Simulation summary

| Compound | Space group | System | Method | Remark | Result | expt. |
|---|---|---|---|---|---|---|
| VNiGa | P63/mmc | - | HSE06 | - | V/N 12.5 Å^3/atom | - |
| Rh2Al2Si | P-3m1 | - | SCAN | doubtful: it includes the strain energy of another functional's geometry | formation enthalpy -0.94 eV per atom | - |
| Mg4 Se5 Y1 | No. 139 | - | PET-OMAD-S (machine-learned potential) | - | V/N 21.3 Å^3/atom | - |
| Gd1 In4 | No. 11 | - | PBEsol | - | bulk modulus B0 56 GPa | - |
| Cu1 Ni5 Sb2 | No. 166 | - | PET-OMat-S (machine-learned potential) | - | V/N 13.1 Å^3/atom | - |
| Ca1 Cu4 In2 Sn1 | No. 166 | - | r2SCAN | without LO-TO splitting | ω_max(Γ) 213 cm-1 | - |
| Mg2AgF5 | Cmcm | - | PBEsol | - | softest optical mode frequency at q = 0 (negative if unstable) 57.32 cm-1; average high-frequency dielectric constant 2.397; n∞ (orientational average) 1.548 | - |
| Sb1 Te1 U1 | No. 139 | - | r2SCAN | - | V/N 29.4 Å^3/atom | Sb1 Te1 U1 (P4/nmm): volume = 28.15 Å³/atom (diffraction) |
| o-silicon phosphide | - | - | rev-vdW-DF2 | - | formation enthalpy -0.14 eV per atom | formation enthalpy = -62 kJ/mol (298 K, relative to white phosphorus) |
| Fe6Al5Ga3 | Pm | - | HSE06 | - | computed energy gap 0.00 eV | - |
| TaNb6Co6 | R-3m | +1.5% biaxial strain in the (10-10) plane | vdW-DF-cx | - | computed energy gap 0.00 eV | - |
| CS2 | Cmce | - | HSE06+D3 | - | computed Eg (direct) 4.279 eV | - |
| In2 S1 Se1 | No. 187 | - | rev-vdW-DF2 | - | harmonic mean of the directional hole effective masses 0.153 m_e | - |
| Y2O3 | Pbca | - | r2SCAN | - | computed Eg (direct) 5.185 eV | Y2O3 (cubic, Ia-3): band gap = 5.6 eV |
| Hf4InC2Bi | P-6m2 | - | PBEsol | - | V/N 17.4 Å^3/atom | - |
| ScSb (scandium antimonide) | No. 221 | - | r2SCAN | - | V/N 23.8 Å^3/atom | ScSb (Fm-3m): volume = 24.87 Å³/atom (diffraction) |